{"formula": "CaAg₄Sb₂", "sg": "R3̄m, rhombohedral", "xc": "HSE06", "cell volume per atom [Å3/atom]": 23}
{"formula": "MgZn₂O₃", "sg": "Immm, orthorhombic", "xc": "PBEsol", "calculated smallest direct gap [eV]": 2.304, "experimental value": "MgZn2O3 (alloy, P63mc): band gap = 3.99 eV (film, optical transmission)"}